{"compound": "cesium hexachloroantimonate (CsSbCl₆)", "space_group": "R3̄", "system": "-1.2% biaxial strain in the (0001) plane", "method": "LDA", "ΔE vs. the undeformed cell [meV per atom]": 1.118, "mean in-plane normal stress in the tension-positive convention [GPa]": -0.591}
{"compound": "KTlInTaSe₄", "space_group": "I222", "method": "LDA", "V/N [Å³ per atom]": 28.6}
{"compound": "SrScInSnO₆", "space_group": "R3", "method": "r²SCAN", "theoretical density [g cm⁻³]": 5.790, "mean NN distance [angstrom]": 2.099, "a-axis lattice constant [angstrom]": 5.548, "unit-cell parameter c [angstrom]": 14.91, "average nearest-neighbor distance at the 6-coordinate Sc site [angstrom]": 2.130}
{"compound": "Rb₂NaInICl₃", "space_group": "Pm", "method": "GGA-PBEsol", "V/N [Å³ per atom]": 34.2}
{"compound": "ordered InSb₀.₇₅As₀.₂₅", "space_group": "Pm3̄m", "method": "LDA", "compression modulus [GPa]": 63}
{"compound": "SbSeCl", "space_group": "C2/m", "method": "PET-MAD-S 1.6+D3(BJ) (machine-learned potential)", "softest optical mode frequency at q = 0 (negative if unstable) [cm-1]": 40.38}
{"compound": "In5As2Sb3", "space_group": "R3m", "method": "GGA-PBEsol", "remark": "without LO-TO splitting", "highest optical phonon frequency at Γ [cm-1]": 207}
{"compound": "ordered Nb₂Ge₀.₅Si₀.₅N", "space_group": "P6̄m2", "method": "GGA-PBEsol", "remark": "without LO-TO splitting", "highest optical phonon frequency at Γ [cm-1]": 538}
{"compound": "Ti₂CuAl₃", "space_group": "Cmmm", "method": "GGA-PBEsol", "D(E) averaged from about 0.2 eV below to about 0.2 eV above EF [states/eV per atom]": 0.547, "isotropic shear modulus μ (Hill approximation) [GPa]": 78.59, "isotropic Young's modulus in the Voigt–Reuss–Hill (VRH) scheme [GPa]": 194.4, "intraband plasma frequency ωp (isotropic average) [eV]": 3.444, "orientation-averaged ρλ product [10⁻¹⁶ Ω m²]": 16.45, "Poisson's ratio (Voigt–Reuss–Hill average)": 0.237}
{"compound": "CsMgAuSe2", "space_group": "P2/c", "method": "TASK", "remark": "doubtful", "harmonic average of the effective mass of holes over crystal directions [m₀]": 0.634}
{"compound": "TiAlC₂", "space_group": "P4/mmm", "method": "SevenNet-0 (machine-learned potential)", "compression modulus [GPa]": 274}
{"compound": "Ti₃RuAl₂N₂", "space_group": "P3m1", "method": "GGA-PBEsol", "bulk resistivity at room temperature [μΩ·cm]": 101.5}
{"compound": "La₂PSe", "space_group": "P4/mmm", "method": "optPBE-vdW", "ΔEf [eV per atom]": -1.90}
{"compound": "wurtzite CdO", "space_group": "P63mc", "method": "rev-vdW-DF2", "V/N [Å³ per atom]": 16.9, "observed": "CdO (Fm-3m): volume = 12.94 Å³/atom (diffraction)"}
{"compound": "La₃AuS₆", "space_group": "P1̄", "system": "-2.4% biaxial strain in the (001) plane", "method": "HSE06", "calculated Eg (direct) [eV]": 1.832, "ΔE vs. the undeformed cell [meV per atom]": 10.07, "mean in-plane normal stress in the tension-positive convention [GPa]": -2.628}
{"compound": "SrMg₂Sn₂", "space_group": "I4/mmm", "method": "GGA-PBEsol", "V/N [Å³ per atom]": 28.3}